First-principles data

tetragonal BaCaCu₄O₄ (I4̄m2) by revPBE (remark: doubtful: it includes the strain energy of another functional's geometry) -> formation enthalpy -1.18 eV per atom
stannite Cu₂ZnSnS₄, biaxially strained by +2.25% in the (110) plane by PBEsol -> a-axis lattice constant 5.389 Å, unit cell dimension c 11.01 Å, D_calc 4.569 g/cm^3, average nearest-neighbour interatomic distance 2.321 Å, minimum first-shell coordination distance d_min of Zn 2.348 Å, longest center-to-vertex distance in the Zn coordination polyhedron 2.369 Å; vs experimental value: unstrained Cu2ZnSnS4 (I-42m): a = 5.434, c = 10.856 Å (single crystal, single-crystal diffraction); unstrained Cu2ZnSnS4 (kesterite, I-42m): density = 4.54 g/cm³ (powder, measured density, not X-ray, direct density measurement)